{"formula": "Al₂GaLa₅", "sg": "I4/mcm, tetragonal", "xc": "r²SCAN", "shear modulus [GPa]": 21.6, "elastic modulus [GPa]": 55.4, "Poisson's ratio": 0.28, "volumetric mass density [g/cm3]": 5.64, "inverse volume compressibility [GPa]": 41.7, "elastic anisotropy index Aᵁ": 0.56}
{"formula": "Y2Te3", "sg": "R-3", "xc": "r2SCAN+rVV10", "shear modulus [GPa]": 21.7, "elastic modulus [GPa]": 54.1, "Poisson's ratio": 0.24, "volumetric mass density [g/cm3]": 5.24, "inverse volume compressibility [GPa]": 35.2, "elastic anisotropy index Aᵁ": 0.06}
{"formula": "Hf₄N", "sg": "Pm-3m, cubic", "xc": "r²SCAN", "shear modulus [GPa]": 85.5, "elastic modulus [GPa]": 216, "Poisson's ratio": 0.26, "volumetric mass density [g/cm3]": 13.3, "inverse volume compressibility [GPa]": 153, "elastic anisotropy index Aᵁ": 0.23}
{"formula": "Pt₃Rh₇", "sg": "C2/m, monoclinic", "xc": "r²SCAN", "shear modulus [GPa]": 139, "elastic modulus [GPa]": 358, "Poisson's ratio": 0.29, "volumetric mass density [g/cm3]": 15.3, "inverse volume compressibility [GPa]": 281, "elastic anisotropy index Aᵁ": 0.23}
{"formula": "calcium subnitride", "sg": "P-3m1, trigonal", "xc": "r2SCAN+rVV10", "shear modulus [GPa]": 14.1, "elastic modulus [GPa]": 37.6, "Poisson's ratio": 0.33, "volumetric mass density [g/cm3]": 2.19, "inverse volume compressibility [GPa]": 35.0, "elastic anisotropy index Aᵁ": 27, "measured": "Ca2N (R-3m): bulk modulus = 45 GPa (synchrotron powder XRD in a diamond-anvil cell at room temperature)"}
{"formula": "V₂Te₃", "sg": "C2/m, monoclinic", "xc": "r2SCAN+rVV10", "shear modulus [GPa]": 17.0, "elastic modulus [GPa]": 42.8, "Poisson's ratio": 0.26, "volumetric mass density [g/cm3]": 6.24, "inverse volume compressibility [GPa]": 25.2, "elastic anisotropy index Aᵁ": 4.5}
{"formula": "SnFr₂I₆", "sg": "Fm-3m, cubic", "xc": "r2SCAN+rVV10", "shear modulus [GPa]": 7.3, "elastic modulus [GPa]": 18.5, "Poisson's ratio": 0.28, "volumetric mass density [g/cm3]": 5.52, "inverse volume compressibility [GPa]": 13.7, "elastic anisotropy index Aᵁ": 0.85}
{"formula": "magnesium tellurite", "sg": "Pnma, orthorhombic", "xc": "r²SCAN", "shear modulus [GPa]": 63.4, "elastic modulus [GPa]": 155, "Poisson's ratio": 0.22, "volumetric mass density [g/cm3]": 5.47, "inverse volume compressibility [GPa]": 93.6, "elastic anisotropy index Aᵁ": 0.27}